Calculated properties

4H-gold in P63/mmc / LDA+SOC / D(E) averaged from about 0.2 eV below to about 0.2 eV above EF 0.305 states/eV per atom / mean Fermi speed 12.33 10⁵ m/s
diamond-cubic Ge in Fd-3m / DFT (PBE) (remark: doubtful) / D(E) averaged from about 0.2 eV below to about 0.2 eV above EF 0.028 states/eV per atom
Ba2N in R-3m, -2.4% biaxial strain in the (0001) plane / DFT (PBE) / D(E) averaged from about 0.2 eV below to about 0.2 eV above EF 0.649 states/eV per atom / mean Fermi speed 2.785 10⁵ m/s
Al in Fm-3m, -2% uniaxial strain along [001] / vdW-DF / D(E) averaged from about 0.2 eV below to about 0.2 eV above EF 0.423 states/eV per atom / mean Fermi speed 14.40 10⁵ m/s / direction-averaged Drude plasma frequency 12.43 eV / ħω_p,ab 12.52 eV / intraband plasma energy for polarisation parallel to the c axis 12.25 eV / direction-averaged resistivity scaling figure of merit (ρ0λ) 5.132 10⁻¹⁶ Ω m² [experiment: unstrained Al (Fm-3m): plasma energy 14.98 eV, plasma energy 14.76 eV (Drude fit to measurements, epsilon infinity taken as 1), plasma energy 12.5 eV (Drude fit to optical data), product of resistivity and mean free path 7.6 10⁻¹⁶ Ω m² (single crystal, by Fuchs' model, residual resistivity against thickness)]